Simulation summary

Within r²SCAN, tetragonal Tc2Fe3Si in I41/amd, tetragonal is found to have a calculated band gap of 0.0 eV.
orthorhombic BaSiN2 in Cmce, orthorhombic was studied in DD-r²SCANH with spin-orbit coupling, where its calculated band gap equals 4.8 eV. In the lab, it shows a band gap of 4.1 eV (powder, diffuse reflectance).
Within HSE, triclinic tristrontium aluminate in P1, triclinic is found to have a calculated band gap of 4.7 eV. Experimentally, Sr3Al2O6 (Pa-3) has a band gap of 6.3 eV.
Within PBE0, tetragonal Zr3GeO8 in I-42m, tetragonal is found to have a calculated band gap of 6.5 eV.
Within r²SCAN+rVV10, tetragonal lead diselenide in I4/mcm, tetragonal is found to have a calculated band gap of 0.0 eV.
MgBe2N2 in P-3m1 was studied in r²SCANh, where its calculated band gap equals 5.5 eV.
trigonal RbAu3Se2 in P-3m1, trigonal was studied in rev-vdW-DF2, where its calculated band gap equals 1.3 eV.
Within r²SCAN+rVV10, tetragonal ordered Mg0.5Hg0.5S in P-4m2, tetragonal is found to have a calculated band gap of 1.5 eV.
Within HSE, rhombohedral Gd6TeO12 in R-3, rhombohedral is found to have a calculated band gap of 4.5 eV.
Within DD-RSH-CAM with spin-orbit coupling, K2SeS2 in Cmc21 is found to have a calculated band gap of 2.8 eV.
monoclinic Ti5VC5 in C2/m, monoclinic was studied in r²SCAN, where its calculated band gap equals 0.0 eV.
monoclinic AgZnGaS3 in Cm, monoclinic was studied in an optimally tuned hybrid with spin-orbit coupling, where its calculated band gap equals 2.4 eV.